{"compound": "ZrMo3Ga2C2", "space_group": "P3m1, trigonal", "method": "r²SCAN", "density [g/cm³]": 8.027, "mean distance to the nearest neighbour [Å]": 2.296, "lattice constant a [Å]": 3.136, "lattice constant c [Å]": 13.17, "mean distance from the Zr site to its 3 nearest neighbours [Å]": 2.257}
{"compound": "magnesium indium selenide", "space_group": "I-42m, tetragonal", "system": "(110)-plane biaxial strain: -0.8%", "method": "HISS", "remark": "without LO-TO splitting", "highest zone-center phonon [cm-1]": 291}
{"compound": "MgZrN2", "space_group": "I4_1/amd, tetragonal", "method": "HSE", "calculated band gap [eV]": 1.61}
{"compound": "ordered In0.5Al0.5As0.25Sb0.75", "space_group": "P-4m2, tetragonal", "method": "PET-OMAD-S (machine-learned potential)", "volume [Å³/atom]": 30.0}
{"compound": "MgTlBiCl6", "space_group": "P312", "system": "+2.4% biaxial strain in the (11-20) plane", "method": "r²SCAN", "lowest optical phonon at the zone centre (negative if imaginary) [cm⁻¹]": 31.46, "mean electronic relative permittivity": 3.208, "long-wavelength refractive index (mean over directions)": 1.791}
{"compound": "hexagonal close-packed magnesium", "system": "-1.2% [11-20] uniaxial strain", "experiment": "unstrained Mg (P63/mmc): volume = 23.79 Å³/atom (diffraction)", "method": "EAM (force field)", "volume [Å³/atom]": 22.6}
{"compound": "hcp aluminum", "system": "-1.6% [0001] uniaxial strain", "experiment": "unstrained Al (Fm-3m): volume = 16.41 Å³/atom (diffraction)", "method": "vdW-DF2", "volume [Å³/atom]": 17.4}
{"compound": "Sc6In3P2N", "space_group": "C2/m, monoclinic", "method": "r2SCAN+D3(BJ)", "formation energy [eV/atom]": -1.16}
{"compound": "Cs2BaCaZnSe4", "space_group": "Cm, monoclinic", "system": "(010)-plane biaxial strain: +1%", "method": "GGA-PBEsol", "static dielectric constant": 12.0}
{"compound": "HgZnSe2", "space_group": "R3m", "method": "M06-SX", "volume [Å³/atom]": 25.9}
{"compound": "ordered Zn0.5Cd0.5SnO3", "space_group": "R3, rhombohedral", "method": "GGA-PBEsol", "formation energy [eV/atom]": -1.53}
{"compound": "BaMg4Ge2Si", "space_group": "P4/mmm, tetragonal", "method": "r2SCAN+SOC", "formation energy [eV/atom]": -0.43}
{"compound": "TiNiGa", "space_group": "I4mm, tetragonal", "method": "GGA-PBEsol", "resistivity at 300 K [μΩ cm]": 49.2}
{"compound": "V2Al", "space_group": "I4/mmm, tetragonal", "method": "GGA-PBEsol", "lowest optical phonon at the zone centre (negative if imaginary) [cm⁻¹]": 273.6, "resistivity from phonons at 300 K (in the basal plane) [μΩ cm]": 20.40, "resistivity from phonons at 300 K (along c) [μΩ cm]": 102.2, "electron-phonon coupling constant λ": 0.409, "electrons' mean free path at 300 K [nm]": 3.927}
{"compound": "CoCu2In2", "space_group": "P3m1", "system": "at 8 GPa", "method": "BLYP", "density of states within about 0.2 eV of the Fermi level [states/eV per atom]": 0.732, "spin polarisation near the Fermi level [%]": -12.48}
{"compound": "ordered In0.2Ga0.4Al0.4As", "space_group": "R3m, rhombohedral", "method": "HSE", "calculated smallest direct gap [eV]": 1.244}